Computed values

With r²SCAN, for the best-conducting or the mean polarisation, we obtain for LiSrIn$_{4}$ (#63) an E$_{pl}$ of the lowest plasmon mode (best-conducting or average polarization) of 11.20 eV. With HSE06+D3, we obtain for LaHgI$_{5}$ (#8) a formation energy of -1.11 eV per atom. Calculations on cubic Na$_{3}$PSe$_{4}$ (#217) with r²SCAN+rVV10 yield a magnetic moment of 0.00 Bohr magnetons per atom. Calculations on CsInCl$_{4}$ (#137) with optB86b-vdW yield a formation energy of -1.60 eV per atom. With rev-vdW-DF2, we obtain for KMgRhF$_{6}$ (#216) (NSP calculation) a density of 3.67 g/cm^3. Calculations on KPaO3 (Pnma) with r²SCAN+rVV10 yield a volume of 16.2 Å^3/atom. Calculations on NaAlSi$_{3}$ (#107) with DFT (PBEsol) yield a volume of 19.0 Å^3/atom. With r2SCAN meta-GGA, we obtain for Ba$_{2}$BiNbO$_{6}$ (#148) a formation energy of -2.69 eV per atom. With r2SCAN meta-GGA, we obtain for Sc$_{2}$Se$_{3}$ (#148) an ε$_{inf}$ of 8.58, a minimum optical vibrational frequency of 49 cm⁻¹, a maximum zone-center phonon frequency with LO-TO splitting of 338 cm⁻¹, a largest principal component of the Born dynamical charge on scandium of 7.24 e and a largest principal refractive index of 2.95. Calculations on AlHS$_{2}$ (#33) with r2SCAN meta-GGA yield a volume of 19.4 Å^3/atom. With r2SCAN meta-GGA, we obtain for SrPtAs (#187) a calculated energy gap of 0.00 eV. Experiment gives SrPtAs (P63/mmc) a band gap of 0 eV (a metal, no gap). With r2SCAN meta-GGA, we obtain for CsB$_{3}$O$_{5}$ (#92) a formation energy of -2.56 eV per atom. With r2SCAN meta-GGA, we obtain for Zr$_{4}$CON$_{2}$ (#166) a density of 7.10 g/cm^3, an E$_{compound}$ − E$_{competing}$ phases of 107 meV/atom, an energy of cohesion of 7.23 eV per atom and an electronic density of states at the Fermi level N(E$_{F}$) of 0.34 per eV per atom. With r²SCAN+rVV10, averaged at 300 K, we obtain for Sr$_{2}$CaMgSn$_{2}$ (#115) a direction-averaged hole mass of 0.40 m_e. With a switching path (energies and Berry phases in r²SCAN+rVV10), we obtain for Ag$_{3}$SI (#146) an ideal polarisation reversal field of 14.4 MV/cm. Calculations on Y$_{2}$InGe$_{2}$ (#127) with r2SCAN meta-GGA yield a volume of 22.8 Å^3/atom. Calculations on YNiAl$_{4}$ (#63) with r2SCAN meta-GGA yield an electrical resistivity due to phonon scattering at 300 K in the direction of highest conductivity, calculated with r²SCAN of 12.02 uOhm cm, a ρ$_{max}$/ρ$_{min}$ over crystal directions in r2SCAN of 3.3, a ρ$_{ph}$(77 K) from Ziman's resistivity formula of 2.15 uOhm cm, a r2SCAN phonon-limited TCR at 300 K of 0.383 % per K, an electron transport lifetime τ$_{tr}$ at 300 K (Drude model, r2SCAN) of 14.2 fs and a Drude plasma frequency calculated with r2SCAN of 4.40 eV. With r²SCAN+rVV10, we obtain for Cs2PdI4 (P4/mmm, tetragonal) a density of 4.26 g/cm^3, an E$_{compound}$ − E$_{competing}$ phases of 33 meV/atom and an energy of cohesion of 2.80 eV per atom. With r²SCAN+rVV10, we obtain for HfGeS (#129) a density of 9.11 g/cm^3, an E$_{compound}$ − E$_{competing}$ phases of -63 meV/atom, an energy of cohesion of 5.84 eV per atom and an electronic density of states at the Fermi level N(E$_{F}$) of 0.13 per eV per atom. When it is measured, the density is 9.09 g/cm³ (tetragonal, X-ray density). Calculations on La$_{4}$Zn$_{3}$Sb$_{8}$ (#111) with r²SCAN+rVV10 yield a magnetic moment of 0.00 Bohr magnetons per atom. With PBEsol with the coupling to phonons, we obtain for Y2In5Ge (Pmmm) an electronic heat capacity coefficient γ$_{el}$ of 9.62 mJ/(mol K²). Calculations on Cs$_{2}$CaGeBr$_{6}$ (#225) with r²SCAN+rVV10 yield a density of 4.07 g/cm^3, an E$_{compound}$ − E$_{competing}$ phases of 27 meV/atom and an energy of cohesion of 3.39 eV per atom. Calculations on K$_{2}$Sc$_{2}$Se$_{3}$S (#11) with r²SCAN+rVV10 yield a magnetic moment of 0.00 Bohr magnetons per atom. Calculations on thorianite (ThO$_{2}$) with r2SCAN meta-GGA yield an average electron effective mass of 2.04 m_e. Calculations on BaRhSn$_{2}$Sb (#107) with DFT (PBEsol) yield a volume of 26.0 Å^3/atom. Calculations on α-UO$_{3}$ (#164) with r²SCAN+D4 yield a magnetic moment of 0.00 Bohr magnetons per atom. Calculations on Ca6GeN2Se (Cmmm) with r2SCAN meta-GGA yield a formation energy of -1.22 eV per atom. Calculations on NaPb$_{2}$SbTe$_{4}$ (#12) with r²SCAN+rVV10 (remark: without LO-TO splitting) yield a highest Γ-point phonon frequency of 156 cm⁻¹. With r²SCAN, averaged at 300 K, we obtain for Li$_{3}$YN$_{2}$ (#164) a direction-averaged hole mass of 0.92 m_e. Calculations on Cu$_{2}$As (#225) with a learned potential, at 300 K with vibrations, on a structure that the potential relaxed and DFT didn't yield a mean atomic volume at T = 300 K from a machine-learned force field with lattice vibrations of 15.40 Å^3/atom. Experiment gives Cu2As (P4/nmm) a volume of 14.21 Å³/atom (diffraction). With r²SCAN+rVV10, we obtain for LiAl(CO$_{3}$)$_{2}$ (#148) a volume of 8.5 Å^3/atom. With BEEF-vdW, we obtain for Sr$_{2}$ZnMoN$_{4}$ (#11) a density of 5.32 g/cm^3.